DFT results

compound  symmetry  case  method  remark  result  expt.
SnCd2Se3  I4/mmm  +1.2% biaxial strain in the (100) plane  PW91  -  density of states within about 0.2 eV of the Fermi energy 0.171 states/eV per atom  -
HfTi3Si4  No. 6  -  r²SCAN  -  density of states within about 0.2 eV of the Fermi energy 0.269 states/eV per atom  -
NiO  Fm-3m  -1.5% biaxial strain in the (001) plane  LDA (VWN)  not the ground state  density of states within about 0.2 eV of the Fermi energy 0.947 states/eV per atom; Fermi velocity averaged over the Fermi surface 4.104 10⁵ m/s; maximum spin magnetic moment on a single atom 0.000 μ_B  unstrained NiO (rocksalt (cubic), antiferromagnetic, Fm-3m): ordered moment = 1.77 μB (for Ni)
Fe2Co3Ni3  P4mm  -  PBE  -  density of states within about 0.2 eV of the Fermi energy 0.762 states/eV per atom; spin polarization P close to the Fermi level -58.22 %; maximum spin magnetic moment on a single atom 2.728 μ_B  -